Computed values

We ran PBE on Sn2Pb3Si3 (tin lead silicide) (R3m) (+1% (0001) biaxial strain) and found that its average volume per atom is 33 Å3/atom.
We ran PBEsol on WSiC2 (P3m1) and found that its average volume per atom is 11 Å3/atom.
We ran PBEsol on Cs2PtI6 (cesium platinum iodide) (Fm-3m) and found that its Voigt–Reuss–Hill shear modulus is 6.03 GPa, its Hill-averaged Young's modulus is 15.31 GPa, its single-crystal elastic constant C11 is 16.38 GPa, its single-crystal elastic constant C12 is 8.36 GPa and its single-crystal elastic constant C44 is 7.93 GPa.
We ran PBEsol on chalcopyrite LiAlTe2 and found that its theoretical direct band gap is 2.315 eV.
We ran MS2 on NaCl-type VH (remark: doubtful: it includes the strain energy of another functional's geometry) and found that its ΔHf is -0.2 eV per atom.
We ran PBEsol on cubic Cs3Sb (under 1.5 GPa pressure) and found that its conduction-band effective mass is 0.37 m₀.
We ran LDA on GeSSe (Pc) and found that its hole effective mass (harmonic mean over directions) is 0.380 m₀ and its energy relative to the I212121 ordering is 2.980 meV per atom.
We ran PET-MAD-S 1.6 (machine-learned potential) on Cd6S3SeTe2 (P3m1) and found that its ΔHf is -0.7 eV per atom.
When NbSiAs (P4/nmm) is calculated with PBEsol, the average volume per atom is 16 Å3/atom. When it is measured, the volume is 16.04 Å³/atom (diffraction).
When ordered AgI0.75Cl0.25 (Pm-3m) is calculated with PET-MAD-S 1.6+D3(BJ) (machine-learned potential), the lowest zone-center optical phonon frequency (negative if imaginary) is -39.12 cm-1.
We ran PBEsol on FePCl (Pmn21) and found that its ΔHf is -0.5 eV per atom.
When beta-NaS (+3% (0001) biaxial strain) is calculated with PBE+D3(BJ), the conduction-band effective mass is 0.64 m₀.